DFT results

Within HSE06, B2 RuAl (Pm-3m) (-1% biaxial strain in the (110) plane) is found to have a calculated E_gap of 0.00 eV. Experimentally, unstrained RuAl (Pm-3m) has a band gap of 0 eV (metallic, no gap).
Cs2KRbAu2P2 (Pm) was studied in evGW@r2SCAN, where its calculated E_gap equals 1.95 eV.